Simulation summary

| Crystal | Space group | lab value | Theory | Atomic volume [Å³/atom] |
|---|---|---|---|---|
| C40 tantalum disilicide | - | volume = 14.47 Å³/atom (diffraction) | DFT (r2SCAN) | 14 |
| MnU₂N₃ | Immm, orthorhombic | - | DFT (r2SCAN) | 13 |